DFT results

GFN1-xTB (tight binding) predicts that Ti2Pt2S3Se5 (space group Pm) has an electronic DOS in a window of about ±0.4 eV centered on the Fermi energy of 0.962 states/eV per atom.
HSE06 gives Fe2O6SrZr (space group Pmn2_1, orthorhombic) (remark: not the ground state) a magnetization M of 1.00 Bohr magnetons per atom.
AM05 gives neutral titanium on the zirconium site (Ti_{Zr}) in ordered Zr0.5Ti1.5N (space group Amm2, orthorhombic) (pure-element reservoirs, 24-atom supercell) (remark: doubtful: it includes the strain energy of another functional's geometry) an E_form of 0.01 eV.
HSE06 gives the (001) surface of YVO3 (space group Pnma) (10.4 Å film) (remark: doubtful) a calculated band gap of 2.05 eV. Experiment gives YVO3 (Pnma) an optical gap of 1.6 eV (at a low temperature, by spectroscopic ellipsometry, on a single crystal).